Calculated properties

* In2CO in P-6m2: DFT-LDA (remark: without LO-TO splitting) highest phonon wavenumber at q = 0 (without LO–TO splitting) 481 cm-1
* Ba2ZrSnO6 in P4/mmm: DFT (PBE) (remark: without LO-TO splitting) highest phonon wavenumber at q = 0 (without LO–TO splitting) 678 cm-1
* R8 Si in R-3, (0001) biaxial strain, ε = -1%: DFT (PBEsol) (remark: without LO-TO splitting) highest phonon wavenumber at q = 0 (without LO–TO splitting) 494 cm-1 [measured: unstrained Si (diamond cubic, Fd-3m): highest zone-centre phonon = 520.4 cm⁻¹ (Raman spectroscopy)]
* BaZnF4 in Cmc21, uniaxial [100] strain of +1%: DFT (PBEsol) (remark: without LO-TO splitting) highest phonon wavenumber at q = 0 (without LO–TO splitting) 471 cm-1